Within PBEsol+DMFT at 600 K with a fixed double counting, hexagonal MoCrInC (No. 187) (double counting: fixed, bands: pbesol, kelvin: 600) is found to have a magnetic ions' share of the states at the poorer edge of the gap by DMFT, taken as 0 if there is no gap or a wide band sets it of 0.00 %.

Within r²SCAN, tetragonal Mn5Pt2S12 (No. 141) is found to have a volume of 19 Å³/atom.

Within r²SCAN, orthorhombic BaFeGaO4 (No. 36) is found to have a bulk modulus of 76 GPa.

As measured, ZrSnS3 (Pnma) has a band gap of 1.16 eV (powder, optical measurement). Within DD-RSH-CAM with spin-orbit coupling, orthorhombic ZrSnS3 (No. 62) is found to have a computed band gap of 1.6 eV.

Within r²SCAN, the tetragonal Pa2ZnSi2 (100) surface (No. 127) is found to have a work function of 4.0 eV.

Within r2SCAN+U+rVV10, orthorhombic CsFeTi2O6 (No. 71) is found to have a computed band gap of 3.0 eV.

Within r2SCAN+rVV10, monoclinic GaSnO2 (No. 12) is found to have a density of 6.25 g/cm³, an energy above competing phases of 58 meV/atom, a cohesive energy of 4.70 eV/atom and a states at Fermi level of 0.08 per eV per atom.

Within r2SCAN+rVV10, monoclinic Ru2SiO7 (No. 15) is found to have a largest atomic moment of 0.97 μB, a magnetisation of 0.00 T and a lead of parallel spins over the best other order of -138 meV per magnetic atom.